Simulation summary

[rVV10] CuV2S4 [Fd-3m]: speed of sound for longitudinal waves = 5.88 km/s, transverse acoustic velocity = 2.91 km/s, Debye characteristic temperature = 375 K
[revTPSS] magnesium aluminate spinel [Fd-3m]: speed of sound for longitudinal waves = 9.55 km/s, transverse acoustic velocity = 5.29 km/s, Debye characteristic temperature = 813 K [observed: longitudinal speed of sound 9.794 km/s (spinel, single crystal, 298 K, natural spinel disordered by heat treatment, isotropic average from single-crystal elastic constants, resonant ultrasound), transverse speed of sound 5.504 km/s (spinel, single crystal, 298 K, Hill average from single-crystal elastic constants, ultrasonic pulse), Debye temperature 863 K (298 K, from elastic constants)]
[rev-vdW-DF2] ε-iron monosilicide [P2_13]: speed of sound for longitudinal waves = 8.02 km/s, transverse acoustic velocity = 4.73 km/s, Debye characteristic temperature = 703 K [observed: Debye temperature 680 K (B20, from elastic constants)]
[LAK] AlB2-type magnesium diboride [P6/mmm]: speed of sound for longitudinal waves = 11.2 km/s, transverse acoustic velocity = 7.02 km/s, Debye characteristic temperature = 1060 K [observed: Debye temperature 1050 K (fitted between 20 and 50 K, from the heat capacity's T³ term, on a powder)]
[BEEF-vdW] perovskite barium stannate: speed of sound for longitudinal waves = 6.02 km/s, transverse acoustic velocity = 3.61 km/s, Debye characteristic temperature = 485 K [observed: longitudinal speed of sound 6373 m/s (cubic, ceramic, ultrasonic pulse-echo), transverse speed of sound 3.82 km/s (polycrystal, 95% dense, 295 K, ultrasonic pulse-echo), Debye temperature 522 K (cubic, ceramic, from elastic constants, about 95% dense, ultrasonic pulse-echo)]
[revTPSS] hafnium indium carbide MAX phase [P6_3/mmc]: speed of sound for longitudinal waves = 4.90 km/s, transverse acoustic velocity = 2.97 km/s, Debye characteristic temperature = 377 K [observed: Debye temperature 330 K (211 MAX phase, calorimetric)]
[BEEF-vdW] 1T-NiTe2 [P-3m1]: speed of sound for longitudinal waves = 3.02 km/s, transverse acoustic velocity = 1.59 km/s, Debye characteristic temperature = 170 K
[rVV10] rock-salt potassium bromide [Fm-3m]: speed of sound for longitudinal waves = 3.25 km/s, transverse acoustic velocity = 1.78 km/s, Debye characteristic temperature = 170 K [observed: longitudinal speed of sound 3.08 km/s (at 298 K), transverse speed of sound 1.695 km/s (isotropic speed), Debye temperature 177 K (rock salt)]
[r2SCAN+rVV10] cubic cobalt triantimonide [Im-3]: speed of sound for longitudinal waves = 4.92 km/s, transverse acoustic velocity = 2.96 km/s, Debye characteristic temperature = 342 K [observed: longitudinal speed of sound 4623 m/s, transverse speed of sound 2.8 km/s (skutterudite, 298 K, 95% dense), Debye temperature 319 K (skutterudite, 298 K, from elastic constants, 95% dense)]
[RPBE] rock-salt sodium fluoride [Fm-3m]: speed of sound for longitudinal waves = 5.36 km/s, transverse acoustic velocity = 3.20 km/s, Debye characteristic temperature = 438 K [observed: longitudinal speed of sound 5.67 km/s (298 K), transverse speed of sound 3.33 km/s (isotropic speed), Debye temperature 474.5 K (NaCl structure, from elastic constants, zero pressure)]
[DFT-LDA] KLuW2O8 [C2/c]: speed of sound for longitudinal waves = 4.64 km/s, transverse acoustic velocity = 2.32 km/s, Debye characteristic temperature = 326 K [observed: Debye temperature 303 K (calorimetric, T^3 term of the low-temperature heat capacity)]
[rev-vdW-DF2] YAG (YAG) [Ia-3d]: speed of sound for longitudinal waves = 8.41 km/s, transverse acoustic velocity = 4.85 km/s, Debye characteristic temperature = 722 K [observed: longitudinal speed of sound 8.56 km/s (garnet), transverse speed of sound 5.03 km/s (garnet, single crystal), Debye temperature 747 K (garnet, from elastic constants)]